ilmenite-type MgGeO3, -3% uniaxial strain along [0001], other dimensions held
functional: PBEsol
calculated smallest direct gap: 4.094 eV
observed: unstrained MgGeO3 (Pbca): optical gap = 5.68 eV (polycrystal, 295 K, diffuse reflectance)